PET-OMat-S (machine-learned potential) gives Ti4RuFe3 [P4/mmm] a volume of 13.4 A^3/atom.
Measurements on unstrained ZnV2O6 (C2) find a volume of 11.07 Å³/atom (diffraction). SevenNet-0+D3(BJ) (machine-learned potential) predicts that brannerite-type ZnV2O6 [C2/m] (-2% uniaxial strain along [001]) has a volume of 11.1 A^3/atom.
SevenNet-0 (machine-learned potential) predicts that SnHgAg2S3Se [P1, No. 1] has a volume of 26.5 A^3/atom.
When unstrained Bi2O2Se (I4/mmm) is measured, the volume is 18.49 Å³/atom (diffraction). DFT-PBEsol predicts that Bi2O2Se [I4/mmm, No. 139] (-2.4% uniaxial strain along [100]) has a volume of 18.1 A^3/atom.
PET-OMat-S+D3(BJ) (machine-learned potential) predicts that TiK2Br6 [I4/m, No. 87] has a volume of 30.4 A^3/atom.
DFT (r2SCAN) predicts that CdPb3SeTe3 [Cm, No. 8] (at 6 GPa) has a volume of 28.7 A^3/atom.
DFT (r2SCAN) gives AlCoMg2 [P63/mmc, No. 194] a volume of 16.5 A^3/atom.
DFT (r2SCAN) gives Co2CeBaO6 [P4/mmm, No. 123] a volume of 11.2 A^3/atom.
DFT (r2SCAN) predicts that MnFeCo2Ni4 [Pmm2] (-3% biaxial strain in the (001) plane) has a volume of 10.9 A^3/atom.
DFT-PBEsol predicts that NiMg2SrF8 [P2/m, No. 10] (spins parallel) has a volume of 12.8 A^3/atom.
rVV10 gives C4H5BrIN3 [P-1, No. 2] a volume of 13.7 A^3/atom.
hybrid DFT (HSE06) predicts that Sn2CuAuPd4 [Pmmm, No. 47] has a volume of 16.2 A^3/atom.
rVV10 gives HfPd2Se6 [C2/m] a volume of 23.9 A^3/atom.
OFR2 gives RhV3Ta2 [R-3m, No. 166] a volume of 14.8 A^3/atom.
PET-OMat-S (machine-learned potential) gives CuRuMg2 [P4/mmm, No. 123] (+1% biaxial strain in the (110) plane) a volume of 15.3 A^3/atom.
PET-OMat-S (machine-learned potential) predicts that CeSb5 [C2/m, No. 12] has a volume of 27.9 A^3/atom.
DFT-PBEsol gives BeAs2 [C2/c, No. 15] (-0.8% biaxial strain in the (001) plane) a volume of 18.6 A^3/atom.
DFT (r2SCAN) predicts that SnCdS2 [Pmmm, No. 47] has a volume of 22.5 A^3/atom.
DFT-PBEsol gives Cu3Pt9Al4 [Amm2] a volume of 13.9 A^3/atom.
hybrid DFT (HSE06) predicts that Cs2Cd2AsBi [P4mm, No. 99] has a volume of 35.5 A^3/atom.
DFT (r2SCAN) predicts that Pt2La8Se2TeS3 [C2/m, No. 12] (-1.5% biaxial strain in the (100) plane) has a volume of 27.5 A^3/atom.
Experiment gives OsC4O4 (P21/c) a volume of 15.84 Å³/atom (diffraction). r2SCAN+rVV10 predicts that OsC4O4 [Ibam, No. 72] has a volume of 15.0 A^3/atom.
PET-MAD-S 1.6 (machine-learned potential) predicts that Mo2ZrC2 [Immm, No. 71] has a volume of 13.2 A^3/atom.
MACE-MPA-0 (machine-learned potential) gives BaMn2PBi [I4mm, No. 107] (remark: not the ground state) a volume of 22.7 A^3/atom.
DFT (LDA) predicts that NiO2 [I41/amd] has a volume of 9.6 A^3/atom.
DFT-PBEsol predicts that KRb5Au2Br4 [C2/m] has a volume of 39.5 A^3/atom.
Experiment gives unstrained NbBiO4 (P-1) a volume of 13.55 Å³/atom (diffraction). DFT-PBEsol gives β-NbBiO4 (+0.5% biaxial strain in the (010) plane) a volume of 13.5 A^3/atom.
PET-OMAD-S (machine-learned potential) predicts that LaWO4 [Cmmm] (remark: doubtful: it relaxed to a cell whose proportions differ from the given one's by over 8%) has a volume of 14.5 A^3/atom.
As measured, CoLaO3 (Pm-3m) has a volume of 11.15 Å³/atom (diffraction). DFT (r2SCAN) gives CoLaO3 [Imma, No. 74] a volume of 11.4 A^3/atom.
Measurements on C4N5S3 (P-1) at ambient pressure find a volume of 14.26 Å³/atom (293 K, diffraction). r2SCAN+D3(BJ)-ATM predicts that C4N5S3 [P-1, No. 2] (at 4 GPa) has a volume of 11.8 A^3/atom.
DFT (r2SCAN) predicts that CoRhCaP2 [I-4m2, No. 119] (at 12 GPa) has a volume of 13.8 A^3/atom.
DFT-PBEsol predicts that SnGa2Pd3Sr3 [Ima2, No. 46] has a volume of 22.2 A^3/atom.